We ran r2SCAN+U+rVV10 on MnPtBr6 in No. 148 and found that its net spin moment is 0.00 μB/atom.
We ran r²SCAN on YbAuAl in No. 62 and found that its density ρ is 10.66 g/cc, its energy relative to the most stable decomposition products is -41 meV atom⁻¹, its atomization energy per atom is 3.83 eV/atom and its DOS at the Fermi level is 0.76 per eV per atom.
When beta-HgS is calculated with r²SCAN, the calculated E_g is 0.00 eV. In the lab, HgS (F-43m) shows an optical gap of 0.54 eV (film, absorption edge from transmission and reflection).
When Ba2AgSb in No. 225 is calculated with HSE06, the ε(0) is 34.6.
When alpha-MgH2 in No. 136 is calculated with HSE06, the calculated smallest direct gap is 5.79 eV.
We ran r2SCAN, an upper bound on LiYF4 in No. 125 and found that its E_nonpolar − E_polar is 0.0 meV atom⁻¹ and its barrier height ΔE for switching the polarization from +P to −P is 0.0 meV atom⁻¹.
When Pb2BiO2 in No. 11 is calculated with HSE06, the calculated smallest direct gap is 0.89 eV.
We ran HSE06+D3 on C4H2N2S2 in No. 2 and found that its heat of formation is 0.18 eV/atom.
When ZnBe3Te4 in No. 215 is calculated with r²SCAN, the net spin moment is 0.00 μB/atom.
When LaMo2Si2B in No. 123 is calculated with r²SCAN, the heat of formation is -0.52 eV/atom.
We ran r²SCAN on Zr3Os2Pt in No. 164 and found that its width of the photon-energy range with indefinite permittivity is 0.00 eV, its metric chroma (C*) is 4, its L* colour parameter is 73, its a* is 3, its CIE 1976 colour parameter b* is -4 and its smallest eigenvalue of the plasma frequency tensor is 4.10 eV.
When quartz-type BAsO4 in No. 152 is calculated with r²SCAN (remark: without LO-TO splitting), the highest-frequency Γ mode without LO–TO splitting is 1115 cm⁻¹.